DFT results

formula & measured & theory & lowest direct Eg^QP (G0W0 from r2SCAN) [eV] & direct QP gap minus fundamental QP gap (G_0W_0 from r2SCAN) [eV] \\
\hline
alpha-SSn & smallest direct gap = 1.28 eV (orthorhombic puckered-layer (Pmcn), 300 K, polarized reflection/transmission) & G0W0 from r²SCAN & 1.88 & 0.30 \\